Q: What does PBE0@PBE give for NaAlSSe(11-20) [#160] (slab thickness = 12.6 Å)?
A: The VBM depth below vacuum is 5.88 eV.

Task: estimate the r2SCAN meta-GGA result for KLiAu$_2$S$_2$ [#38] (remark: doubtful: the cell's symmetry or starting geometry may have kept it from a lower structure).
Answer: computed minimum vertical band gap 2.480 eV

Q: What does DFT (PBEsol) give for a (001) slab of hydrophilite (CaCl$_2$) (slab thickness = 6.2 Å)?
A: The computed bandgap energy is 4.78 eV.
Measurements on bulk CaCl2 (Pnnm) find a band gap of 10.5 eV (single crystal, XPS and quantum yield).

Task: estimate the optB86b-vdW result for LiAsSe$_2$(110) [#12] (slab thickness = 5.4 Å).
Answer: computed minimum vertical band gap 0.432 eV
In experiments on bulk LiAsSe2 (Cc), the band gap is 1.06 eV (powder).

Q: What does WC give for HfZrGe$_2$O$_8$ [#6]?
A: The heat of formation is -2.54 eV per atom.

Q: What does r2SCAN meta-GGA give for CrSi2-type TaGe$_2$(0001) (slab thickness = 17.9 Å)?
A: The computed bandgap energy is 0.00 eV.
Measurements on bulk TaGe2 (C40, P6222) find a band gap of 0 eV (a metal, no gap).

Q: What does r2SCAN meta-GGA give for cubic InP(110) [#216] (slab thickness = 18.7 Å) (remark: doubtful: it includes the strain energy of another functional's geometry)?
A: The surface energy σ is 0.73 J/m².
Experimentally, it has a surface energy of 0.86 J/m² (single crystal, (110) face, indentation bend fracture).

Q: What does PBE+D3(BJ) give for MgSiO$_3$ [#12]?
A: The computed bandgap energy is 4.37 eV.
In the lab, MgSiO3 (enstatite, Pbca) shows a band gap of 8.8 eV (300 K, normal-incidence specular reflectance).

Task: estimate the PW91 result for NaH3SO5 [Cc].
Answer: computed width of the largest electronic gap close to E$_F$ 5.705 eV and computed gap between the highest occupied and lowest unoccupied levels 5.705 eV

Q: What does DFT (PBEsol) give for GaAl$_2$P$_3$(11-20) [#156] (slab thickness = 7.7 Å)?
A: The electron affinity (EA) is 4.30 eV.

Q: What does DFT (PBE) give for the $\mathrm{v_{V}}$[0] defect in TaSbV$_2$O$_{10}$ [#75] (calculated in a cell of 28 atoms)?
A: The net spin magnetic moment per cell is 5 μ_B and the maximum site-projected spin moment is 0.793 μ_B.

Q: What does DFT (PBEsol) give for a neutral Ga vacancy in Li3Ga2 [R-3m] (35-atom cell)?
A: The DOS near E$_F$ (about ±0.4 eV) is 0.249 states/eV per atom.

Task: estimate the DFT (PBEsol) result for Ir₂ZnB₂ [I4/mmm].
Answer: heat of formation -0.32 eV per atom

Q: What does DFT (PBEsol) give for NiFe [Fmmm]?
A: The DOS near E$_F$ (about ±0.4 eV) is 1.002 states/eV per atom, the spin polarization ratio near the Fermi energy is -31.68 % and the maximum site-projected spin moment is 2.587 μ_B.
When Fe0.5Ni0.5 (alloy, Fm-3m) is measured, the ordered moment is 2.6 μB (for Fe, neutron diffraction and magnetometry).

Q: What does DFT (PBE) give for Pb$_3$SeTe$_2$(10-10) [#164] (slab thickness = 15.8 Å)?
A: The electron affinity (EA) is 3.96 eV.

Q: What does DFT (PBEsol) give for a sheet of Ga2TeSe?
A: The VBM depth below vacuum is 5.53 eV.

Q: What does DFT (PBE) give for a 2D sheet of BiSb$_3$S$_4$Te$_2$ (remark: doubtful)?
A: The VBM depth below vacuum is 5.99 eV.

Task: estimate the MACE-MPA-0 (machine-learned potential) result for the $\mathrm{N_{O}}$ defect (site 1 of 3) in ZnSe$_2$O$_5$ [#60] (1 out of 20).
Answer: substitution energy 3.36 eV

Q: What does DFT (PBE) give for Sn$_2$SiGe$_3$(100) [#44] (d$_{slab}$ = 8.3 Å, hydrogen termination)?
A: The VBM depth below vacuum is 4.42 eV.

Task: estimate the PW91 result for the (111) surface of L12 NbZn3 [Pm-3m] (9.1 Å film).
Answer: DOS near E$_F$ (about ±0.2 eV) 0.690 states/eV per atom

Task: estimate the DFT (PBEsol) result for the (110) surface of chalcopyrite CuInSe2 [I-42d] (10.2 Å film).
Answer: VBM depth below vacuum 5.03 eV
Experiment gives CuInSe2 (I-42d) an ionisation energy of 5.65 eV (single crystal, (011) face, photoelectron spectroscopy).

Q: What does optB88-vdW give for a 2D sheet of WSSe [#6] (1 layer thick)?
A: The computed bandgap energy is 1.80 eV.
Measurements on WSSe (P3m1) find an optical gap of 1.89 eV (film, 1 layer, 4 K, reflectance contrast and photoluminescence).

Q: What does optB88-vdW give for MgPtO$_2$ [#166]?
A: The DOS near E$_F$ (about ±0.4 eV) is 0.730 states/eV per atom.

Task: estimate the rev-vdW-DF2 result for CoNiAsI [#156].
Answer: DOS near E$_F$ (about ±0.2 eV) 0.866 states/eV per atom and Fermi velocity averaged over the Fermi surface 3.140 10⁵ m/s